- Ir2 Li1 Na1 O4 (space group P2/m), +2.4% isotropic strain within the (010) plane: HSE06@PBE calculated Eg (direct) 2.844 eV
- O6 Pb1 Sr1 Ti2 (space group P4/mmm), pressurized to 20 GPa: PBE volume 11.3 Å³/atom
- Pb1 S1 Sn1 Te1 (space group Pmn2_1): SCAN CBM effective mass 0.22 m_0
- Al1 Sb1, uniaxial strain ε = -0.8% along [110]: PBEsol lowest Γ-point phonon frequency excluding acoustic modes (imaginary reported as negative) 311.3 cm-1, relative permittivity εr (electronic contribution, averaged over directions) 11.82 [expt.: unstrained Al1 Sb1 (cubic, F-43m): electronic permittivity = 9.88]
- Pb2SbVO6 (space group Pmm2), +0.5% uniaxial strain along [010]: SevenNet-0 (machine-learned potential) volume 13.5 Å³/atom
- RuTa3O8 (space group Cmmm): PBE D(E) averaged from about 0.4 eV below to about 0.4 eV above EF 0.190 states/eV per atom
- Cd1 N2 O10 V2 (space group Fdd2): PBE+U E_f -1.25 eV per atom
- B6 La1 (space group Pm-3m), pressurized to 2.5 GPa: PBEsol volume 9.9 Å³/atom [expt.: B6 La1 (Pm-3m) at ambient pressure: volume = 10.26 Å³/atom (diffraction)]
- Al1 B1 N2 (space group R3m), -2% isotropic strain within the (0001) plane: SevenNet-l3i5 (machine-learned potential) volume 8.1 Å³/atom
- Ge1 Se1, ultrathin sheet, in-plane εxx = εyy = +0.8%: LDA directional harmonic mean hole mass ⟨1/mh*⟩⁻¹ 0.125 m_0, strain energy 1.048 meV atom⁻¹, mean in-plane 2D stress (positive = tensile) 0.591 N/m
- La1 Na1 Se6 Ti2 (space group Amm2): LDA calculated E_gap 0.00 eV
- La2AgZn (space group P4/mmm): PET-OMat-S (machine-learned potential) lowest Γ-point phonon frequency excluding acoustic modes (imaginary reported as negative) 70.67 cm-1
- Al1 Ga4 In1 N6 (space group P3m1): MACE-MPA-0 (machine-learned potential) (remark: without LO-TO splitting) ω_max(Γ) 710 cm-1
- 4H-C: MEAM (force field) elastic constant C44 220.3 GPa, νH 0.225, theoretical Vickers hardness (Hv, empirical model) 45.12 GPa, longitudinal sound velocity vl (polycrystalline) 15.42 km s⁻¹, transverse elastic wave velocity in the polycrystal 9.182 km s⁻¹, Debye temperature derived from elastic moduli 1701 K [expt.: C (diamond, Fd-3m): Poisson's ratio = 0.07 (indenter), Knoop hardness = 7000 kgf/mm² (298 K), longitudinal speed of sound = 18 km/s (293 K), transverse speed of sound = 12300 m/s, Debye temperature = 1860 K (approximate)]
- fluorite-type NiSi2, under biaxial strain of +2% in the (001) plane, other dimensions fixed: BLYP D(E) averaged from about 0.2 eV below to about 0.2 eV above EF 0.336 states/eV per atom, mean Fermi velocity ⟨vF⟩ 7.315 10⁵ m/s, strain energy 7.549 meV atom⁻¹, average in-plane stress (tensile positive) 4.282 GPa
- EuZn2Ge2 (space group I4/mmm), at 0.5 GPa: PBE calculated E_gap 0.00 eV